DFT results

| Formula | Symmetry | experiment | Functional | Result |
|---|---|---|---|---|
| cubic Cs2HgMnCl6 | Fm-3m | - | r²SCAN+U | magnetic moment 0.00 Bohr magnetons per atom |
| monoclinic Ca3WO6 | P21/c | - | hybrid DFT (HSE06) | calculated E_g^dir 4.90 eV |
| trigonal Mg2BeF6 | P312 | - | r²SCAN0 | volume per atom 9.3 A^3/atom |
| hexagonal CsMnF4 | P-62m | - | r²SCAN+U | ΔH_f -2.94 eV/atom |
| orthorhombic Cs3Lu5Sb6 | F222 | - | r²SCAN+rVV10 | calculated band gap 0.67 eV |
| cubic Sc4Rh7Si6 | Im-3m | - | DFT (PBE) | magnetic moment 0.00 Bohr magnetons per atom |
| orthorhombic BPS4 | I222 | volume 22.15 Å³/atom (diffraction) | DFT (r2SCAN) | volume per atom 23.8 A^3/atom |
| LaHg3 | P63/mmc | - | DFT (PBE) | magnetic moment 0.00 Bohr magnetons per atom |